Computed values

AuZnI3 [C2/m] was studied in rev-vdW-DF2 (remark: doubtful: the cell's symmetry or starting geometry may have kept it from a lower structure), where its median energy of the optical transitions equals 3.960 eV.

Within DFT-r2SCAN, cubic MgCdGe [F$\bar{4}$3m] (+2.25% [111] uniaxial strain) is found to have a volume of 22.3 Å³ per atom.

monoclinic Li$_4$Sn$_2$S$_5$O [Cm] was studied in SevenNet-0 (machine-learned potential) (remark: without LO-TO splitting), where its highest zone-center phonon equals 398 cm⁻¹.

Within mBEEF, trigonal ScAgSe$_2$ [P$\bar{3}$m1] (+1.5% (10$\bar{1}$0) biaxial strain) is found to have a theoretical smallest direct gap of 1.744 eV.

Within rev-vdW-DF2, MnNiS2 [P-4m2] is found to have a formation energy of -0.60 eV per atom.

Sr2AsBr [R-3m] was studied in DFT (LDA), where its bulk modulus equals 38 GPa.

Within LDA+U, orthorhombic H$_4$CuO$_2$Cl$_2$ [Pmna] is found to have a largest spin moment on one atom of 0.623 μB.

orthorhombic Y$_2$FeC [Immm] (ferromagnetic (110) planes stacked antiferromagnetically) was studied in GAM, where its volume equals 21.1 Å³ per atom.

In2Al5P5Sb2 [R3m] (-1.5% uniaxial strain along [11-20]) was studied in DFT-PBEsol, where its energy relative to the unstrained cell equals 1.684 meV/atom and its uniaxial stress, positive in tension equals -1.457 GPa.

Within DFT-r2SCAN, BiOF [R-3m] (on the lattice of HoOF) is found to have an elastic constant C33 of 301.9 GPa, an elastic constant C44 of 36.83 GPa, a Poisson's ratio (Hill average) of 0.417, a longitudinal speed of sound in a polycrystal of 5.278 km/s, a transverse speed of sound in a polycrystal of 1.994 km/s and an elastic Debye temperature of 285.9 K.

Within r²SCAN+D3(BJ), skippenite (Bi$_2$Se$_2$Te) is found to have a density of 7.577 g/cm³, a mean distance to the nearest neighbour of 2.941 Å, a lattice constant a of 4.235 Å, a lattice constant c of 29.77 Å and a shortest distance from Bi to another atom of 2.868 Å. When it is measured, the density is 7.94 g/cm³ (tetradymite structure, from X-ray cell) and a = 4.183, c = 29.137 Å (diffraction).

Zn8S6TeSe [Pm] was studied in PET-OMAD-S (machine-learned potential), where its shear modulus (Hill average) equals 30.97 GPa, its Young's modulus (Hill average) equals 80.80 GPa, its Poisson's ratio (Hill average) equals 0.305, its longitudinal speed of sound in a polycrystal equals 4.873 km/s, its transverse speed of sound in a polycrystal equals 2.583 km/s and its elastic Debye temperature equals 313.4 K.